When Si_N (site 4 of 5) in monoclinic ScAl4N5 [Cm] (substitution level 1/15) is calculated with HSE06 (remark: doubtful), the calculated widest gap near the Fermi level is 1.209 eV. When Al0.8Sc0.2N (alloy, P63mc) is measured, the band gap is 5.0 eV (film, absorption edge from spectroscopic ellipsometry).
When tetragonal AgAl3As2Te2 [P-4m2] is calculated with HSE12s, the calculated widest gap near the Fermi level is 1.532 eV and the calculated gap between filled and empty levels is 1.532 eV.
We ran HSE06+D3(BJ) on Li_In (site 1 of 2) in γ-InSe (x_Li = 25%) and found that its calculated widest gap near the Fermi level is 1.526 eV and its calculated gap between filled and empty levels is 1.526 eV. In experiments on undoped InSe (R3m), the band gap is 1.26 eV (300 K, Photoluminescence).
When Va_La^{0} in tetragonal LaBiO2Te [I4mm] (25-site supercell) is calculated with HSE06 (remark: doubtful: the cell, or its vacuum, may be too small for this result), the calculated widest gap near the Fermi level is 0.652 eV, the calculated gap between filled and empty levels is 0.652 eV and the largest spin moment on one atom is 0.355 μB.
When MgCdZnS3 [Cm] is calculated with DD-PBE0, the calculated widest gap near the Fermi level is 3.503 eV and the calculated gap between filled and empty levels is 3.503 eV.
We ran PBEsol on Cl_O (site 1 of 2) in orthorhombic Ba2SrO3 [Fddd] (substitution level 1/12) and found that its calculated widest gap near the Fermi level is 2.104 eV and its calculated gap between filled and empty levels is 0.000 eV.
We ran HSE06 on Ca3Mn2O7 [Cmc21] (remark: not the ground state) and found that its calculated widest gap near the Fermi level is 1.900 eV, its calculated gap between filled and empty levels is 1.900 eV and its largest spin moment on one atom is 2.689 μB. Experiment gives it a band gap of 1.29 eV (polycrystal, 295 K, diffuse reflectance).
We ran HSE06 on O_F in monoclinic Rb2OsF2Br4 [C2/m] (substitution level 1/8) and found that its calculated widest gap near the Fermi level is 1.868 eV, its calculated gap between filled and empty levels is 1.868 eV, its net spin moment of the cell is 7 μB and its largest spin moment on one atom is 1.180 μB.
When F_i^{0} in trigonal CsGeO6I [P312] (27-site supercell) is calculated with B1WC, the calculated widest gap near the Fermi level is 3.144 eV, the calculated gap between filled and empty levels is 0.771 eV, the net spin moment of the cell is 1 μB and the largest spin moment on one atom is 0.622 μB.
When a neutral Mg interstitial in MgZn3W4O16 [P2] (24-atom cell) is calculated with r2SCAN (remark: doubtful), the calculated widest gap near the Fermi level is 3.039 eV and the calculated gap between filled and empty levels is 0.278 eV.
We ran PBEsol on S substituting for O (site 1 of 2) in Na5PuO6 [C2/m] (1 in 18) and found that its calculated widest gap near the Fermi level is 0.873 eV and its calculated gap between filled and empty levels is 0.873 eV.
We ran HSE06 on orthorhombic In4P3Sb [Pmm2] and found that its calculated widest gap near the Fermi level is 0.553 eV and its calculated gap between filled and empty levels is 0.553 eV.
When cubic perovskite SrSiO3 is calculated with M11, the calculated widest gap near the Fermi level is 11.14 eV and the calculated gap between filled and empty levels is 11.14 eV.
When orthorhombic GeSb2Te4 [Pbam] is calculated with HSE06, the calculated widest gap near the Fermi level is 0.337 eV and the calculated gap between filled and empty levels is 0.337 eV.
When stannite Cu2CdGeSe4 [I-42m] is calculated with HISS (remark: doubtful), the calculated widest gap near the Fermi level is 1.463 eV. Experiment gives it a band gap of 1.2 eV (α, stannite type).
We ran r2SCAN on La_Ce in orthorhombic CsCeCuS3 [Cmcm] (substitution level 1/6) and found that its calculated widest gap near the Fermi level is 0.811 eV and its calculated gap between filled and empty levels is 0.000 eV.